## MgNb3Ni2B4 [Pmmm]
DFT-PBE results
total magnetic moment per atom: 0.0 μB/atom

## rhombohedral thallium bismuth selenide [R$\bar{3}$m, #166]
r2SCAN+rVV10 results
E$_{form}$: -0.4 eV atom⁻¹

## PbFCl-type calcium hydride bromide
r2SCAN+rVV10 results
calculated E$_{g}$ (direct): 4.43 eV

## CsRbCuP [P21/m]
DFT (r2SCAN) results
volume per atom: 31 Å³/atom

## TiCrC2 [P63/mmc]
DFT (r2SCAN) results
bulk elastic modulus: 289 GPa

## D022 NbNi$_{3}$
DFT-PBE results
volume per atom: 12 Å³/atom
lab value: volume = 12.14 Å³/atom (diffraction)

## ZnSO4 [R-3], no spin
DFT (r2SCAN) results
ρ$_{calc}$: 1.89 g/cm3
atomization energy per atom: 4.15 eV atom⁻¹
lab value: ZnSO4 (Pnma): density = 3.8 g/cm³, cohesive energy = 2389 kJ/mol, or 4.1267 eV per atom (atomisation enthalpy at 298 K)

## monoclinic cupric bromide [C2/c, #15]
hybrid DFT (HSE06) results
calculated energy gap: 0.5 eV